Calculated properties

| Compound | Symmetry | System | Method | Remark | Result | experimental value |
|---|---|---|---|---|---|---|
| zinc-blende CdTe | F-43m | -1.6% uniaxial strain along [001] | MACE-MPA-0 (machine-learned potential) | without LO-TO splitting | highest-frequency Γ mode without LO–TO splitting 125 1/cm | unstrained CdTe (F-43m): highest zone-centre phonon = 141 cm⁻¹ (Raman scattering) |
| zincblende tin carbide | - | - | DFT (r2SCAN) | doubtful: it includes the strain energy of another functional's geometry | energy per atom referenced to the Imm2 structure -347.9 meV per atom | - |
| NbTaLiCsO6 | R3m, no. 160 | - | DFT (PBEsol) | - | calculated VBM–CBM gap 2.57 eV | - |
| ZnMgO2 | Cm, no. 8 | - | DFT (PBEsol) | - | compression modulus 131 GPa | - |
| Ga2PSb | P-4m2, no. 115 | - | DFT (PBEsol) | - | second-order elastic constant C44 47.63 GPa; Poisson's ratio (Hill) 0.249; hardness (Vickers, empirical estimate) 5.872 GPa; longitudinal sound speed in the polycrystalline material 4.809 km s⁻¹; polycrystalline shear wave velocity 2.778 km s⁻¹; Debye temperature from elastic wave velocities 318.0 K | - |
| Ge9Si7 | Pm, no. 6 | (100) plane strained biaxially by -2.4% | DFT (PBEsol) | - | average in-plane stress (σ_xx + σ_yy)/2 (tensile > 0) -4.513 GPa | - |
| BaAs2 | P6/mmm, no. 191 | - | DFT-LDA | - | electronic DOS in a window of about ±0.2 eV centered on the Fermi energy 0.455 states/eV per atom; average v_F 4.647 10⁵ m/s | - |
| RuFe6 | C2/m | +3% uniaxial strain along [010] | DFT (PBEsol) | - | atomic volume 11.6 Å3/atom | - |
| ZnPb2SSe2 | I-4m2, no. 119 | - | MACE-MPA-0 (machine-learned potential) | without LO-TO splitting | highest-frequency Γ mode without LO–TO splitting 220 1/cm | - |
| MgNa4Te2Cl2 | I4/mmm, no. 139 | -2.25% [110] uniaxial strain | DFT (PBE) | - | strain-induced change in total energy 1.995 meV per atom; uniaxial normal stress (compression negative) -1.092 GPa | - |
| Mo2SeTe3 | P3m1 | - | CHGNet 0.3.0+D3(BJ) (machine-learned potential) | - | atomic volume 23.2 Å3/atom | - |
| GeSb2Te4 (GST124) | I-4m2, no. 119 | at a pressure of 2 GPa | DFT (PBE) | - | calculated VBM–CBM gap 0.00 eV | - |
| NbTaLi2O6 | C2, no. 5 | - | DFT-LDA | - | calculated VBM–CBM gap 3.69 eV | - |
| Al2Rh | P4/mmm, no. 123 | - | DFT (PBE) | - | density ρ 5.110 g/cc; mean nearest-neighbour (NN) spacing 2.552 Å; a 4.265 Å; unit-cell parameter c 2.803 Å; mean distance between the rhodium site and the 10 closest atoms 2.602 Å | - |
| TiTaCN | P4/mmm, no. 123 | [001], [100] shear strain component = +1.8% | DFT (PBE) | - | electronic DOS in a window of about ±0.2 eV centered on the Fermi energy 0.352 states/eV per atom; average v_F 7.840 10⁵ m/s; strain-induced change in total energy 1.681 meV per atom; shear stress τ 2.865 GPa | - |
| PbTiBa2O6 | Amm2, no. 38 | -3% [100] uniaxial strain | hybrid DFT (HSE06) | - | calculated VBM–CBM gap 2.09 eV | - |
| CsRbCl2 | P-3m1 | +1% biaxial strain in the (0001) plane | PBE0 | - | calculated minimum direct energy gap 6.968 eV | - |
| MoWNb2Se8 | Pmm2, no. 25 | -2.25% [001] uniaxial strain | PBE+D3(BJ) | - | atomic volume 20.1 Å3/atom | - |
| AlSc2N3 | P-3m1, no. 164 | +2% [11-20] uniaxial strain | PET-MAD-S 1.6 (machine-learned potential) | - | atomic volume 10.4 Å3/atom | - |
| SiO2 (silicon dioxide) | I-4m2, no. 119 | (100) plane strained biaxially by +0.75% | non-SCC DFTB (tight binding) | - | atomic volume 20.1 Å3/atom | unstrained SiO2 (P3121): volume = 12.58 Å³/atom (diffraction) |
| VOS | Cmmm, no. 65 | at a pressure of 8 GPa | DFT (PBEsol) | - | calculated VBM–CBM gap 0.00 eV | - |
| Mn4WVCr2 | R-3m, no. 166 | (0001) plane strained biaxially by +0.75% | PET-OMAD-S (machine-learned potential) | - | strain-induced change in total energy 1.157 meV per atom; average in-plane stress (σ_xx + σ_yy)/2 (tensile > 0) 2.124 GPa | - |
| NbMo | Cmmm | - | DFT (r2SCAN) | - | density ρ 9.409 g/cc; mean nearest-neighbour (NN) spacing 2.768 Å; a 3.220 Å; lattice parameter b 4.597 Å; unit-cell parameter c 4.504 Å; minimum pair distance r_min around Mo sites 2.768 Å | - |
| L12 Cu3Ag | Pm-3m | - | EAM (force field) | - | lowest ω_opt(Γ) (< 0 if imaginary) 128.4 1/cm | - |